Benchmark for Na2BSO4F3 (P-1)

Highest zone-center phonon (calculated without LO-TO splitting). Measurements give 1236 cm⁻¹ (powder, FT-IR). Calculations give 1243 cm⁻¹ with r²SCAN.